Computed values

| Compound | Space group | System | Theory | Remark | Result | experiment |
|---|---|---|---|---|---|---|
| InPb | P4/mmm, No. 123 | - | DFT-PBEsol | without LO-TO splitting | highest optical phonon frequency at Γ 97 cm^-1 | - |
| OsSi₄P₄ | P1, No. 1 | +3% strain applied along the [010] axis | DFT-PBEsol | - | strain energy per atom 9.631 meV/atom; uniaxial stress (tension positive) 6.165 GPa | - |
| SrFe₂F₆ | P-31m, No. 162 | - | PET-OMat-S (machine-learned potential) | doubtful: it relaxed to a cell whose proportions differ from the given one's by over 8% | C44 32.93 GPa; ν_VRH 0.352; polycrystalline longitudinal sound velocity 4.867 km s⁻¹; polycrystalline transverse sound velocity 2.329 km s⁻¹; elastic Debye temperature θD 313.9 K | - |
| Sr₂ScNbO₆ | R-3, No. 148 | fixed Sr₂ScBiO₆ cell | LC-ωPBE | - | wavenumber of the lowest-lying optical phonon at the Brillouin zone centre (negative if imaginary) 16.32 cm^-1 | - |
| OsB | P-6m2 | - | MS2 | - | in-plane ρλ product 8.538 10⁻¹⁶ Ω m²; c-axis resistivity–mean free path product 14.71 10⁻¹⁶ Ω m² | - |
| MnP-type WP | Pnma | - | DFT-HSE06 | - | V/N 14.3 Å3/atom | volume 14.39 Å³/atom (diffraction) |
| LaCo₂Sn₂B | P4/mmm, No. 123 | fixed LaCo₂Ga₂B cell | PBEsol+DMFT | - | largest screened d-shell local moment in the paramagnetic phase 0.281 μ_B; maximum equal-time d-shell moment 1.359 μ_B; quasi-particle mass in units of the bare band mass 1.408 | - |
| SrZnAg | P-6m2, No. 187 | - | DFT-PBEsol | - | electronic DOS in a window of about ±0.2 eV centered on the Fermi energy 0.581 states/eV per atom; mean Fermi speed 6.084 10⁵ m/s; isotropically averaged Drude plasma energy 5.530 eV; basal-plane Drude plasma energy ħω_p 6.008 eV; ħω_p,c 4.422 eV; directionally averaged resistivity–mean free path product 13.24 10⁻¹⁶ Ω m² | - |